According to DFT (r2SCAN), hexagonal Sr2NiPd (P6_3/mmc) has an elastic constant C13 of 8.59 GPa, an elastic constant C33 of 33.73 GPa, an elastic constant C44 of 4.20 GPa, a largest spin moment on one atom of 0.335 μB and a Poisson's ratio (Hill average) of 0.319. At the DFT (r2SCAN) level, tetragonal AlTaNi2 (P4/mmm) shows an elastic constant C13 of 160.2 GPa, an elastic constant C33 of 288.0 GPa, an elastic constant C44 of 134.6 GPa, a Poisson's ratio (Hill average) of 0.315, a longitudinal speed of sound in a polycrystal of 5.468 km/s and a transverse speed of sound in a polycrystal of 2.842 km/s. At the AM05 level, bct Sn (I4/mmm) shows an elastic constant C13 of 52.11 GPa, an elastic constant C33 of 77.28 GPa, an elastic constant C44 of 15.35 GPa, a Poisson's ratio (Hill average) of 0.388, a longitudinal speed of sound in a polycrystal of 3.122 km/s and a transverse speed of sound in a polycrystal of 1.334 km/s. Experiment gives Sn (I41/amd) a Poisson's ratio of 0.36, a longitudinal speed of sound of 3.32 km/s (293 K, isotropic solid) and a transverse speed of sound of 1.67 km/s (polycrystal, 295 K). According to DFT (PBEsol), trigonal Hf2C (P-3m1) (lattice fixed to that of Ta2C) has an elastic constant C13 of 150.0 GPa, an elastic constant C33 of 432.4 GPa, an elastic constant C44 of 64.55 GPa, a Poisson's ratio (Hill average) of 0.319, a longitudinal speed of sound in a polycrystal of 5.120 km/s and a transverse speed of sound in a polycrystal of 2.640 km/s. At the DFT (r2SCAN) level, tetragonal In4GaP5 (I-4) shows an elastic constant C13 of 54.92 GPa, an elastic constant C33 of 105.5 GPa, an elastic constant C44 of 50.08 GPa, a Poisson's ratio (Hill average) of 0.275, a Vickers hardness (empirical estimate) of 5.731 GPa and a longitudinal speed of sound in a polycrystal of 5.141 km/s. At the DFT-LDA level, tetragonal K2PbTa2O7 (I4/mmm) shows an elastic constant C13 of 58.81 GPa, an elastic constant C33 of 165.2 GPa, an elastic constant C44 of 33.74 GPa, a Poisson's ratio (Hill average) of 0.287, a longitudinal speed of sound in a polycrystal of 5.228 km/s and a transverse speed of sound in a polycrystal of 2.856 km/s. At the hybrid DFT (HSE06) level, AlB2-type tungsten diboride (P6/mmm) shows an elastic constant C13 of 272.0 GPa, an elastic constant C33 of 417.8 GPa, an elastic constant C44 of 154.7 GPa, a Poisson's ratio (Hill average) of 0.285, a longitudinal speed of sound in a polycrystal of 6.649 km/s and a transverse speed of sound in a polycrystal of 3.647 km/s. At the DFT (PBEsol) level, tetragonal Ag2CuSn (P4/mmm) shows an elastic constant C13 of 88.53 GPa, an elastic constant C33 of 142.3 GPa, an elastic constant C44 of 31.93 GPa, a Poisson's ratio (Hill average) of 0.377, a longitudinal speed of sound in a polycrystal of 3.876 km/s and a transverse speed of sound in a polycrystal of 1.722 km/s. At the DFT (PBEsol) level, trigonal Yb2O2Se (ytterbium oxide selenide) (P-3m1) (pressurized to 3 GPa) shows an elastic constant C13 of 90.63 GPa, an elastic constant C33 of 244.9 GPa, an elastic constant C44 of 93.43 GPa, a Poisson's ratio (Hill average) of 0.271, a longitudinal speed of sound in a polycrystal of 5.039 km/s and a transverse speed of sound in a polycrystal of 2.823 km/s. At the DFT-LDA level, Ti2Mn2Ir2GaAl (P-4m2) shows an elastic constant C13 of 182.1 GPa, an elastic constant C33 of 354.5 GPa, an elastic constant C44 of 131.1 GPa, a largest spin moment on one atom of 0.957 μB, a magnetocrystalline anisotropy (positive for an easy axis) of 0.001 meV/atom and a magnetocrystalline anisotropy per volume (positive for an easy axis) of 0.017 MJ/m³. According to DFT (r2SCAN), rhombohedral RbK4CuSb2 (R-3m) has an elastic constant C13 of 4.97 GPa, an elastic constant C33 of 44.04 GPa, an elastic constant C44 of 1.15 GPa and a Poisson's ratio (Hill average) of 0.360. At the DFT (PBEsol) level, hexagonal PtAl (P6_3/mmc) shows an elastic constant C13 of 108.7 GPa, an elastic constant C33 of 386.1 GPa, an elastic constant C44 of 85.59 GPa and a Poisson's ratio (Hill average) of 0.394. At the DFT (r2SCAN) level, tetragonal Ta5Fe (P4/mmm) shows an elastic constant C13 of 159.8 GPa, an elastic constant C33 of 277.3 GPa, an elastic constant C44 of 73.65 GPa, a largest spin moment on one atom of 1.718 μB, a Poisson's ratio (Hill average) of 0.349 and a longitudinal speed of sound in a polycrystal of 4.303 km/s. According to DFT (PBEsol), rhombohedral MgGe2 (R-3m) has an elastic constant C13 of 36.62 GPa, an elastic constant C33 of 87.67 GPa, an elastic constant C44 of 23.55 GPa, a Poisson's ratio (Hill average) of 0.282, a longitudinal speed of sound in a polycrystal of 4.550 km/s and a transverse speed of sound in a polycrystal of 2.507 km/s. According to DFT (PBEsol), tetragonal RhCo2Ir2Al5 (P4/mmm) has an elastic constant C13 of 143.3 GPa, an elastic constant C33 of 371.9 GPa, an elastic constant C44 of 137.2 GPa, a largest spin moment on one atom of 0.336 μB, a Poisson's ratio (Hill average) of 0.258 and a longitudinal speed of sound in a polycrystal of 6.256 km/s. According to rVV10, rhombohedral CO2 (carbon dioxide) (R-3m) has an elastic constant C13 of 1.87 GPa, an elastic constant C33 of 33.12 GPa, an elastic constant C44 of 3.93 GPa and a Poisson's ratio (Hill average) of 0.278. As measured, CO2 (Pa-3) has a Poisson's ratio of 0.26 (80 K). According to DFT (PBEsol), tetragonal UNiP2 (P4/nmm) has an elastic constant C13 of 123.8 GPa, an elastic constant C33 of 196.5 GPa, an elastic constant C44 of 83.23 GPa, a largest spin moment on one atom of 1.093 μB, a Poisson's ratio (Hill average) of 0.301 and a longitudinal speed of sound in a polycrystal of 5.105 km/s. According to rVV10, tetragonal V5CrFe4 (P4/mmm) has an elastic constant C13 of 169.0 GPa, an elastic constant C33 of 304.2 GPa, an elastic constant C44 of 76.52 GPa, a largest spin moment on one atom of 1.049 μB, a magnetocrystalline anisotropy (positive for an easy axis) of -0.001 meV/atom and a magnetocrystalline anisotropy per volume (positive for an easy axis) of -0.007 MJ/m³. According to DFT (PBEsol), tetragonal LiLa2AuO2Te2 (P-4m2) has an elastic constant C13 of 47.88 GPa, an elastic constant C33 of 77.30 GPa, an elastic constant C44 of 29.58 GPa, a Poisson's ratio (Hill average) of 0.294, a longitudinal speed of sound in a polycrystal of 3.806 km/s and a transverse speed of sound in a polycrystal of 2.057 km/s. According to N12, PbSrPBr (R3m) has an elastic constant C13 of 10.90 GPa, an elastic constant C33 of 21.70 GPa, an elastic constant C44 of 8.85 GPa, a Poisson's ratio (Hill average) of 0.250, a longitudinal speed of sound in a polycrystal of 2.641 km/s and a transverse speed of sound in a polycrystal of 1.526 km/s. At the HSE06+D3 level, trigonal Al3InS4F4 (P3m1) shows an elastic constant C13 of 25.41 GPa, an elastic constant C33 of 35.08 GPa, an elastic constant C44 of 10.04 GPa and a Poisson's ratio (Hill average) of 0.309. According to DFT (r2SCAN), Co2NiAl2 (R3m) has an elastic constant C13 of 69.36 GPa, an elastic constant C33 of 340.3 GPa, an elastic constant C44 of 70.43 GPa, a largest spin moment on one atom of 1.538 μB, a Poisson's ratio (Hill average) of 0.291 and a longitudinal speed of sound in a polycrystal of 6.220 km/s. According to DFT (PBEsol), hexagonal Na2NbVS4 (P-6m2) has an elastic constant C13 of 38.16 GPa, an elastic constant C33 of 149.6 GPa, an elastic constant C44 of 44.50 GPa, a Poisson's ratio (Hill average) of 0.233, a longitudinal speed of sound in a polycrystal of 6.240 km/s and a transverse speed of sound in a polycrystal of 3.682 km/s. According to DFT (r2SCAN), tetragonal RbLiHgTe2 (I-4m2) has an elastic constant C13 of 11.35 GPa, an elastic constant C33 of 32.61 GPa, an elastic constant C44 of 6.84 GPa, a Poisson's ratio (Hill average) of 0.290, a longitudinal speed of sound in a polycrystal of 2.446 km/s and a transverse speed of sound in a polycrystal of 1.330 km/s.